Calculated properties

PBEsol gives ScPt2Ge [Cmcm, no. 63] a ΔEf of -1.0 eV/atom.

PET-OMat-S (machine-learned potential) predicts that ScPd [Cmcm, no. 63] has a ΔEf of -0.9 eV/atom. As measured, ScPd (Pm-3m) has a formation enthalpy of -179 kJ/mol.

LDA predicts that V3Ga2C [P4132, no. 213] (remark: doubtful: it includes the strain energy of another functional's geometry) has a ΔEf of -0.4 eV/atom.

BEEF-vdW gives HfZr2PdNiCuAl3 [Pm] a ΔEf of -0.6 eV/atom.

MACE-MPA-0 (machine-learned potential) gives La2AgSi3 [P-6m2, no. 187] a ΔEf of -0.6 eV/atom.

SevenNet-0 (machine-learned potential) predicts that SrY2F8 [C2, no. 5] has a ΔEf of -4.0 eV/atom.

r2SCAN gives SrFe2O6 [P-31m, no. 162] (remark: doubtful: two programs disagree under PBEsol) a ΔEf of -1.7 eV/atom.

r²SCAN+SOC gives B5PAs2Sb2 [Imm2, no. 44] (remark: doubtful: it includes the strain energy of another functional's geometry) a ΔEf of 0.1 eV/atom.

r2SCAN gives BaIr4Si4 [I4/m, no. 87] a ΔEf of -0.8 eV/atom.

PBEsol predicts that BaNiSi [P4/nmm, no. 129] has a ΔEf of -0.5 eV/atom.

TM gives YScIr6B [F-43m, no. 216] a ΔEf of -0.7 eV/atom.

HSE06+D3(BJ) gives Ti3Se3S2Te [Cm] (remark: doubtful: it includes the strain energy of another functional's geometry) a ΔEf of -1.3 eV/atom.

MACE-MPA-0 (machine-learned potential) gives Ru7Co3 [P-6m2, no. 187] a ΔEf of 0.1 eV/atom.

HSE06 gives Cs5H4Br [C2/m] a ΔEf of -0.5 eV/atom.

PBEsol predicts that BiAlB2O6 [C2] has a ΔEf of -2.4 eV/atom.

rVV10 predicts that an atomically thin sheet of NiV2F12 [P-1, no. 2] (1 layer) has a ΔEf of -2.6 eV/atom.

PET-MAD-S 1.6+D3(BJ) (machine-learned potential) predicts that CuInSnTe3Se [P1, no. 1] has a ΔEf of -0.3 eV/atom.

r2SCAN predicts that Sr4YPt4 [C2/m, no. 12] has a ΔEf of -0.9 eV/atom.

MACE-MPA-0+D3(BJ) (machine-learned potential) gives an atomically thin sheet of copper germanate (CuGeO3) [C2/m, no. 12] (1 layer) (remark: not the ground state) a ΔEf of -1.2 eV/atom.

HSE06 gives Hf6Sb2As [P-62m, no. 189] (remark: doubtful: it includes the strain energy of another functional's geometry) a ΔEf of -0.7 eV/atom.

PET-OMat-S (machine-learned potential) predicts that Cu2Al2Se3Te [C2, no. 5] has a ΔEf of -0.5 eV/atom.

PET-OMat-S (machine-learned potential) gives CaFeNiSi2 [I-4m2, no. 119] a ΔEf of -0.6 eV/atom.

r2SCAN predicts that VFe8 [I4/mmm, no. 139] (remark: doubtful) has a ΔEf of -0.1 eV/atom.

PET-OMat-S (machine-learned potential) gives VWFe2 [P4/mmm] a ΔEf of 0.0 eV/atom.

PET-MAD-S 1.6 (machine-learned potential) gives FrNa2LiCu2P2 [C2/m, no. 12] a ΔEf of -0.4 eV/atom.

PET-MAD-S 1.6+D3(BJ) (machine-learned potential) gives Ba3SrPt4Te4 [C2/m, no. 12] a ΔEf of -1.3 eV/atom.

r²SCAN+SOC predicts that Mo2ReSe6 [Cm, no. 8] (remark: doubtful: it includes the strain energy of another functional's geometry) has a ΔEf of -0.5 eV/atom.

r2SCAN predicts that Ca2Mg2Ag5Au3In4 [Cm] has a ΔEf of -0.3 eV/atom.

r²SCAN+SOC predicts that ThCu2P2 [P-3m1] (remark: doubtful: it includes the strain energy of another functional's geometry) has a ΔEf of -0.9 eV/atom.

PBEsol gives Hf2CN [I41/amd, no. 141] a ΔEf of -1.5 eV/atom.

PET-OMat-S (machine-learned potential) gives Mg8PdAu2 [Immm, no. 71] a ΔEf of -0.4 eV/atom.

PBEsol predicts that Pd5AgSn3 [P63/mcm, no. 193] has a ΔEf of -0.5 eV/atom.